r²SCAN gives PtPdSi2 (Pmn21, orthorhombic) (ε_[100] = -3%, uniaxial) a D(E) averaged from about 0.2 eV below to about 0.2 eV above E_F of 0.269 states/eV per atom, a strain energy per atom of 4.679 meV atom⁻¹ and a stress along the uniaxial loading direction (positive for tension) of -3.255 GPa.
optB88-vdW predicts that ordered PbS0.375Se0.625 (Pm, monoclinic) (ε_biax = -0.8% in the (001) plane) (remark: doubtful) has an electron effective mass m* of 0.14 m_0.
HSE gives ordered In0.5Ga0.5P0.5As0.5 (Pmm2, orthorhombic) (ε_biax = +0.75% in the (001) plane) a calculated minimum direct band gap of 0.859 eV.
r²SCAN gives AgInOS (R3m) (remark: doubtful: it includes the strain energy of another functional's geometry) an E_form of -0.7 eV per atom.
PBE+U gives AgMnNbO4 (P4122, tetragonal) an E_form of -2.1 eV per atom.
LDA gives zinc-blende LiCl a total energy with respect to the I4/mmm structure of -37.00 meV atom⁻¹.
HSE06@PBE gives Bi2STe2 (R3m) (at 1.5 GPa) a calculated minimum direct band gap of 0.858 eV. Experiment gives Bi2STe2 (R-3m) at ambient pressure a band gap of 0.22 eV (polycrystal, from the Seebeck coefficient against temperature).
r²SCAN gives ThSbTe (P4/nmm, tetragonal) a D(E) averaged from about 0.2 eV below to about 0.2 eV above E_F of 0.439 states/eV per atom.
PBE+D3(BJ) predicts that AlBNP (P-6m2, hexagonal) (ε_biax = -0.8% in the (0001) plane) has a volume of 14 A^3/atom.
rev-vdW-DF2 predicts that HfTe2 (P-3m1) (remark: without LO-TO splitting) has an ω_max(Γ) of 177 1/cm.
SCAN predicts that a 2D form of Mn2AsPS6 (under an in-plane biaxial strain of +1.5%) (remark: doubtful) has an EA of 5.6 eV.
GGA-PBE gives Sr2ZrRuO6 (P4/mmm) a mass per unit volume of 5.693 g cm⁻³, a mean NN distance of 2.174 angstrom, an a-axis lattice constant of 4.079 angstrom, a length of lattice vector c of 8.127 angstrom and a mean bond length between the Ru site and its 6 nearest neighbours of 2.017 angstrom.
PBEsol0 predicts that La3Ti2N3O4 (I-4m2, tetragonal) (under 4 GPa pressure) has a calculated energy band gap of 2.9 eV.
r²SCAN predicts that Hf2ZrO6 (Immm, orthorhombic) (under 9 GPa pressure) has a d_max from O to its first coordination shell of 2.179 angstrom and a dilatation ΔV/V of -3.063 %.
HSE06@PBE gives AgHF2 (R-3m, rhombohedral) a calculated energy band gap of 3.7 eV.
r2SCAN+rVV10 predicts that Ti3Mo3Co7 (R3m) (+1.5% biaxial strain in the (11-20) plane) has a calculated energy band gap of 0.0 eV.